First-principles data

Crystal  Symmetry  Case  experiment  Method  Result
alpha-GeSe  Pnma  -  a = 10.842, b = 3.839, c = 4.395 Å (295 K, powder XRD, on the paper's own axes), density 5.6 g/cm³  rev-vdW-DF2  lattice constant a 11.08 Å; lattice constant b 3.897 Å; lattice constant c 4.373 Å; density 5.333 g/cm³; mean distance to the nearest neighbour 2.584 Å; mean spacing of the layers 5.539 Å
P₄Ta₂VW  P3m1  Se_P (next to 3 Ta and 3 W), 6.25% Se  -  DFT (PBEsol)  lattice constant a 3.237 Å; lattice constant c 12.93 Å; mean distance from the doped site to its 6 nearest neighbours 2.547 Å; change in volume per atom 0.782 %
ordered In₁.₅Ga₀.₅O₃  R3  W_In (site 3 of 3), 1 in 12  -  DFT (PBE)  lattice constant a 5.485 Å; lattice constant c 14.52 Å; mean distance from the doped site to its 6 nearest neighbours 2.026 Å; change in volume per atom 1.615 %
Ca6Pb2NSe  Fm-3m  S substituting for Se, 1 in 4  -  DFT (PBEsol)  lattice constant a 10.23 Å; mean distance from the doped site to its 6 nearest neighbours 2.706 Å; change in volume per atom -1.027 %
F₈Na₃Pa  I4/mmm  O_F, 12.5% O  -  DFT (PBEsol)  lattice constant a 5.453 Å; lattice constant c 11.11 Å; mean distance from the doped site to its 7 nearest neighbours 2.448 Å; change in volume per atom 2.156 %
ordered AlP₀.₇₅As₀.₂₅  Amm2  -  -  DFT-LDA  lattice constant a 3.885 Å; lattice constant b 7.769 Å; lattice constant c 10.98 Å
O₃Pb₂Zn  P4mm  Tl_Pb (site 1 of 4), 12.5% Tl  -  rev-vdW-DF2  lattice constant a 4.009 Å; lattice constant c 12.97 Å; mean distance from the doped site to its 4 nearest neighbours 2.517 Å; change in volume per atom -3.167 %
ordered W₀.₅Mo₀.₅SSe  P3m1  Re_Mo, 1 in 4  -  PBE+D3(BJ)  lattice constant a 3.199 Å; lattice constant c 12.43 Å; mean distance from the doped site to its 6 nearest neighbours 2.462 Å; change in volume per atom -1.004 %
CaCl₂  R3m  -  -  PBE+D3(BJ)  lattice constant a 16.52 Å; lattice constant c 16.31 Å
β-AgMgSb  -  -  -  DFT (PBE)  lattice constant a 4.455 Å; lattice constant c 6.895 Å
ordered In₀.₅Al₀.₅Sb  P-4m2  Sn_Sb, 1 in 16  -  r2SCAN meta-GGA  lattice constant a 4.493 Å; lattice constant c 6.386 Å; mean distance from the doped site to its 4 nearest neighbours 2.719 Å; change in volume per atom 0.042 %
Al₂InP₃  Imm2  -  -  DFT (PBEsol)  lattice constant a 3.958 Å; lattice constant b 11.87 Å; lattice constant c 5.603 Å; density 3.302 g/cm³; mean distance to the nearest neighbour 2.390 Å; mean distance from In to its 4 nearest neighbours 2.533 Å
CoNi₃Si₈  Pm-3m  Sn_Si, 1 in 16  -  DFT (PBE)  lattice constant a 5.472 Å; mean distance from the doped site to its 4 nearest neighbours 2.468 Å; change in volume per atom 3.754 %
NbMo2  P-3m1  -  -  DFT (PBE)  lattice constant a 4.516 Å; lattice constant c 2.792 Å; density 9.590 g/cm³; mean distance to the nearest neighbour 2.764 Å; shortest distance between two atoms 2.758 Å
SeSi₂Sr₅  P4/mmm  La_Sr (4-fold site), 20% La  -  DFT (PBEsol)  lattice constant a 4.635 Å; lattice constant c 11.54 Å; mean distance from the doped site to its 4 nearest neighbours 3.278 Å; change in volume per atom -4.827 %
ordered Mg₀.₅Zn₀.₅Sn₀.₅Ge₀.₅O₃  R3  Ag_Mg, 1 in 4  -  DFT (PBEsol)  lattice constant a 5.170 Å; lattice constant c 13.98 Å; mean distance from the doped site to its 6 nearest neighbours 2.248 Å; change in volume per atom 2.104 %
BCoRe  -  (100)-cut slab, about 8 Å thick  -  DFT (PBEsol)  lattice constant a 3.275 Å; lattice constant b 6.424 Å; mean distance to the nearest neighbour 2.122 Å; height between the outermost atoms 7.665 Å
ordered Zn₀.₅Cd₀.₅TiO₃  R3  -  -  r2SCAN meta-GGA  lattice constant a 5.169 Å; lattice constant c 14.29 Å
NTi  I4/mmm  O_N, under -1% of biaxial strain in the (001) plane, 1 in 16  -  DFT (PBEsol)  lattice constant a 2.945 Å; lattice constant c 4.230 Å; mean distance from the doped site to its 6 nearest neighbours 2.184 Å; change in volume per atom 0.251 %
ordered Ta₀.₇₅Nb₀.₂₅S₁.₇₅Se₀.₂₅  P3m1  Sb_Se, 1 in 4  -  PBE+D3(BJ)  lattice constant a 3.306 Å; lattice constant c 23.57 Å; mean distance from the doped site to its 3 nearest neighbours 2.957 Å; change in volume per atom -0.457 %
O₂PbSn  -  isolated sheet  -  DFT (PBE)  lattice constant a 5.533 Å; lattice constant b 5.552 Å; mean distance to the nearest neighbour 2.260 Å; height between the outermost atoms 2.531 Å; mean distance from O to its 4 nearest neighbours 2.294 Å
BiSb₃Se₂Te₄  P1  -  -  PBE+D3(BJ)  lattice constant a 4.215 Å; lattice constant b 7.309 Å; lattice constant c 10.10 Å
zinc-blende ScN  F-43m  Mg substituting for Sc, 12.5% Mg  -  DFT (PBEsol)  lattice constant a 4.832 Å; mean distance from the doped site to its 4 nearest neighbours 2.129 Å; change in volume per atom -0.428 %
wurtzite GaN  P63mc  W substituting for Ga, under +0.75% of biaxial strain in the (0001) plane, 1 in 18  -  DFT (PBE)  lattice constant a 3.243 Å; lattice constant c 5.282 Å; mean distance from the doped site to its 4 nearest neighbours 2.004 Å; change in volume per atom 1.073 %
Cu2NI  I-4m2  -  -  DFT-LDA  lattice constant a 3.534 Å; lattice constant c 11.91 Å; density 5.983 g/cm³; mean distance to the nearest neighbour 2.003 Å; shortest distance between two atoms 1.812 Å
C₃TaTiW  I4mm  Zr_Ta, 1 in 5  -  DFT (PBE)  lattice constant a 3.117 Å; lattice constant c 13.26 Å; mean distance from the doped site to its 6 nearest neighbours 2.253 Å; change in volume per atom 0.931 %
B₄NbRe  P-6m2  -  -  DFT-LDA  lattice constant a 3.000 Å; lattice constant c 14.08 Å
ordered Ge₀.₄Si₀.₆  Cm  -  -  DFT (PBEsol)  lattice constant a 6.772 Å; lattice constant b 19.56 Å; lattice constant c 3.911 Å
BiLi₂NbO₆  R3  Mo_Bi, 1 in 4  -  DFT (PBEsol)  lattice constant a 5.323 Å; lattice constant c 14.30 Å; mean distance from the doped site to its 6 nearest neighbours 1.944 Å; change in volume per atom -0.794 %
ordered W₀.₂₅Mo₀.₇₅Se₁.₇₅Te₀.₂₅  P1  S_Se (site 1 of 7), 1 in 14  -  PBE+D3(BJ)  lattice constant a 3.297 Å; lattice constant b 5.706 Å; lattice constant c 13.29 Å; mean distance from the doped site to its 3 nearest neighbours 2.409 Å; change in volume per atom -0.728 %
ordered Ta₀.₂₅Nb₀.₇₅P  Pmm2  -  -  DFT (PBE)  lattice constant a 3.336 Å; lattice constant b 3.346 Å; lattice constant c 11.43 Å
ordered Mg₀.₂Zn₀.₈O  Cm  -  -  DFT (PBEsol)  lattice constant a 10.67 Å; lattice constant b 3.228 Å; lattice constant c 7.877 Å; density 5.154 g/cm³; mean distance to the nearest neighbour 1.966 Å; β of the conventional cell 119.7 °